DFT results

Calculations on tetragonal Ta₂MoAlN₂ (P4/nmm, tetragonal) with OFR2 yield a mean atomic volume of 12 Å³ per atom.

With MS-B86bl, we obtain for tetragonal SrMg₂InAl (I4mm, tetragonal) a density of states within about 0.2 eV of the Fermi energy of 0.534 states/eV per atom.

With r²SCAN+D3(BJ), we obtain for monoclinic Li₂TeIBr₅ (Cm, monoclinic) ([100] axis strained uniaxially by +1%) a mean atomic volume of 29 Å³ per atom.

With r2SCAN meta-GGA, we obtain for orthorhombic Be₂SbN₃ (Cmc2₁, orthorhombic) (P = 10 GPa) a computed band-gap energy of 2.5 eV.

Calculations on orthorhombic Si₂CGe (Pmn2₁, orthorhombic) with DFT (PBEsol) yield a mean atomic volume of 15 Å³ per atom.

Calculations on tetragonal YCuMg₅ (P4/mmm, tetragonal) with PET-OMat-S (machine-learned potential) yield an elastic stiffness coefficient c44 of 25.22 GPa and a VRH Poisson's ratio of 0.279.

With PBEsol+D3, we obtain for trigonal SrGaPO (P3m1, trigonal) a mean atomic volume of 19 Å³ per atom.

Calculations on tetragonal AgCuCdSiS₄ (I4̄, tetragonal) with DFT (PBEsol) yield an elastic stiffness coefficient c13 of 65.83 GPa, an elastic stiffness coefficient c33 of 91.16 GPa, an elastic stiffness coefficient c44 of 31.47 GPa, a VRH Poisson's ratio of 0.360, a speed of sound (longitudinal, polycrystalline) of 4.890 km s⁻¹ and a transverse acoustic velocity vT in polycrystalline form of 2.286 km s⁻¹.

Calculations on rhombohedral Ca₂STe (R3̄m, rhombohedral) with r2SCAN meta-GGA yield a bulk modulus of 49 GPa.

With optB88-vdW, we obtain for rock-salt BaO (Fm-3m) a mean atomic volume of 22 Å³ per atom.

Calculations on monoclinic Ta₉Sn₂Pb (C2/m, monoclinic) with SCAN+rVV10 yield a density of states within about 0.4 eV of the Fermi energy of 0.635 states/eV per atom.

Calculations on tetragonal BaCu₂Si₂N (I4/mmm, tetragonal) with DFT (PBEsol) yield an elastic stiffness coefficient c33 of 231.1 GPa, an elastic stiffness coefficient c44 of 46.07 GPa, a VRH Poisson's ratio of 0.297, a speed of sound (longitudinal, polycrystalline) of 5.458 km s⁻¹, a transverse acoustic velocity vT in polycrystalline form of 2.932 km s⁻¹ and a Debye temperature derived from elastic moduli of 385.6 K.

Calculations on tetragonal CaGeO₂S (P4mm, tetragonal) with r2SCAN meta-GGA yield a formation energy per atom of -2.0 eV per atom.

With PET-MAD-S 1.6 (machine-learned potential), we obtain for LiCu2BiS4 (I-42m) (+0.75% biaxial strain in the (001) plane) a mean atomic volume of 21 Å³ per atom.

Calculations on tetragonal MgTi₂Pd₃ (P4/mmm, tetragonal) with r2SCAN meta-GGA yield a density of states within about 0.2 eV of the Fermi energy of 1.016 states/eV per atom, a direction-averaged ωp of 4.976 eV, a Drude plasma frequency for light polarized in the basal plane of 4.741 eV, an intraband plasma frequency ωp (E ∥ c) of 5.415 eV, a bulk resistivity × MFP, directional mean of 8.542 10⁻¹⁶ Ω m² and a basal-plane ρλ of 8.459 10⁻¹⁶ Ω m².

With DFT (PBEsol), we obtain for orthorhombic Ir₅Si (Cmmm, orthorhombic) a bulk modulus of 348 GPa.

Calculations on trigonal VZr₂S₃Se₃ (P3m1, trigonal) with TASK yield a density of states within about 0.2 eV of the Fermi energy of 0.244 states/eV per atom, a spin polarization near EF of 85.48 % and a maximum local spin moment of 1.795 μ_B.

With rVV10, we obtain for YInSe2 (R3m) a me* of 0.46 m_e.

With PET-OMat-S (machine-learned potential), we obtain for rhombohedral Ti₂GaN (R3̄m, rhombohedral) a mean atomic volume of 13 Å³ per atom.

With DFT (PBEsol), we obtain for ScPtGa (P63/mmc) a bulk modulus of 137 GPa.

Calculations on trigonal MgTlBiCl₆ (P312, trigonal) with rVV10+SOC (remark: doubtful: it relaxed to a cell whose proportions differ from the given one's by over 8%) yield a me* of 1.43 m_e.

Calculations on orthorhombic indium monosulfide (Pnnm, orthorhombic) (biaxially strained by -1.2% in the (100) plane) with DFT (PBEsol) (remark: doubtful: it relaxed to a cell whose proportions differ from the given one's by over 8%) yield a mean atomic volume of 23 Å³ per atom. Measurements on unstrained InS (Pnnm) find a volume of 23.29 Å³/atom (diffraction).

Calculations on cubic strontium hexafluorozirconate (Fm3̄m, cubic) with HSE06 hybrid DFT yield a mean atomic volume of 22 Å³ per atom.

Calculations on In4NAs3 (Amm2) with HSE06 hybrid DFT (remark: without LO-TO splitting) yield a highest optical phonon frequency at Γ of 447 cm^-1.